Calculated properties

At the DFT-PBEsol level, cubic SnS<sub>2</sub> (space group Fd-3m) (uniaxial strain ε = +2% along [110]) (remark: without LO-TO splitting) shows a top optical phonon of 315 cm-1. As measured, unstrained SnS2 (P-3m1) has a highest zone-centre phonon of 339 cm⁻¹ (single crystal, room-temperature far-infrared reflectivity).